DFT results

When Zr2Pd5Zn5 [Cm] (-0.8% biaxial strain in the (001) plane) is calculated with PET-OMat-S (machine-learned potential), the energy relative to the unstrained cell is 1.263 meV/atom and the mean in-plane stress, positive in tension is -1.567 GPa.
When B1 PbS (+0.5% isotropic strain within the (001) plane) is calculated with PET-OMat-S (machine-learned potential), the lowest optical phonon at the zone centre (negative if imaginary) is 23.39 cm⁻¹.
We ran rev-vdW-DF2 on AlB5N6 [Amm2] (at 4.5 GPa) and found that its computed smallest direct gap is 2.687 eV.
When InGa2AlO6 [R3] (-0.5% biaxial strain in the (0001) plane) is calculated with r²SCAN+D3(BJ), the computed smallest direct gap is 3.223 eV.
When Ag (pressure: 1.5 GPa) is calculated with PET-MAD-S 1.6 (machine-learned potential), the volume is 17.2 Å³/atom. As measured, Ag (Fm-3m) at ambient pressure has a volume of 17.06 Å³/atom (diffraction).
When Re1 S2 Se2 Sn1 [P-6m2, no. 187] is calculated with PBE (remark: doubtful: it includes the strain energy of another functional's geometry), the formation energy is -0.02 eV/atom.
When Fe6 Ge6 Nb1 [P6/mmm, no. 191] is calculated with vdW-DF-cx, the magnetic moment is 0.61 μB/atom.
When Cl3 Ga1 I3 Sb1 [P3, no. 143] is calculated with PBE+D3(BJ), the hole mass (harmonic mean over directions) is 0.969 m_e, the shear modulus (Hill average) is 5.71 GPa, the Young's modulus (Hill average) is 14.66 GPa, the elastic constant C11 is 29.99 GPa and the elastic constant C12 is 10.06 GPa.
We ran HSE06@PBE on berlinite AlPO4 [P3221, no. 154] (+6.75% [0001]/[11-20] shear strain) and found that its computed smallest direct gap is 7.466 eV.
We ran PBEsol on RuCoSi2 [P4/mmm] (at 12 GPa) and found that its change in volume is -4.228 %.
We ran LDA on WC-type MoN and found that its volume is 9.7 Å³/atom. When MoN (P63mc) is measured, the volume is 10.01 Å³/atom (diffraction).
When Nb1 Sb1 Te4 [P-6m2, no. 187] (uniaxial [1-100] strain of +2.4%) is calculated with PBE+D3(BJ), the volume is 27.8 Å³/atom.